## Y₂PdGe₃ (P6/mmm, #191)
r2SCAN meta-GGA results
volume: 21 Å³/atom

## YScCTe (P-3m1, #164)
r2SCAN meta-GGA results
volume: 20 Å³/atom

## LaAs3O9 (C2221)
r2SCAN meta-GGA results
volume: 16 Å³/atom

## Ag₂Te₂Se₃ (P-1, #2)
r²SCAN+rVV10 results
volume: 25 Å³/atom

## Ti3CoC (Cmcm)
r2SCAN meta-GGA results
volume: 13 Å³/atom

## SrPdPuS₃ (P2₁/m, #11)
r2SCAN meta-GGA results
volume: 23 Å³/atom

## Rh₂FeGe (P4/mmm, #123)
r2SCAN meta-GGA results
volume: 14 Å³/atom

## Pd₇InSb₂As₂ (I4/mmm, #139)
r2SCAN meta-GGA results
volume: 19 Å³/atom

## C₁₄H₁₀O₈ (C2/c, #15)
r²SCAN+rVV10 results
volume: 10 Å³/atom

## Co₂TiGa (P4/mmm, #123)
r2SCAN meta-GGA results
volume: 12 Å³/atom
experimental value: Co2TiGa (Fm-3m): volume 12.50 Å³/atom (diffraction)

## K₂BO₂(OH) (Pnma, #62)
r2SCAN meta-GGA results
volume: 14 Å³/atom

## Cs₄MnS₄ (P4₂/nmc, #137)
r²SCAN+rVV10 results
volume: 35 Å³/atom

## YVW₂O₈ (P2/c, #13)
r²SCAN+U results
volume: 12 Å³/atom

## TlSrVS4 (P21/m)
r²SCAN+rVV10 results
volume: 26 Å³/atom

## C₁₀H₈N₂O₂S (P-1, #2)
r²SCAN+rVV10 results
volume: 10 Å³/atom
experimental value: volume 10.55 Å³/atom (100 K, diffraction)

## SrTiGe₂O₇ (C2, #5)
r2SCAN meta-GGA results
volume: 13 Å³/atom

## CH₆Br₃HgP (P1, #1)
r²SCAN+rVV10 results
volume: 17 Å³/atom

## Sr₆Sn₂Si (P-62m, #189)
r2SCAN meta-GGA results
volume: 37 Å³/atom

## Ho3Ir4Ge13 (Pm-3n)
r2SCAN meta-GGA results
volume: 18 Å³/atom

## Rb₂Sr₂US₆ (C2/m, #12)
r²SCAN+rVV10 results
volume: 31 Å³/atom

## Y₁₁In₉Ga₄ (Cmmm, #65)
r2SCAN meta-GGA results
volume: 25 Å³/atom

## Li5Mn5O12 (C2/m)
r²SCAN+U results
volume: 10 Å³/atom

## SrGaF₅ (P2₁2₁2₁, #19)
r2SCAN meta-GGA results
volume: 13 Å³/atom

## silver telluride (Ag₂Te) (P-3m1, #164)
r²SCAN+rVV10 results
volume: 24 Å³/atom
experimental value: Ag2Te (P21/c): volume 22.61 Å³/atom (diffraction)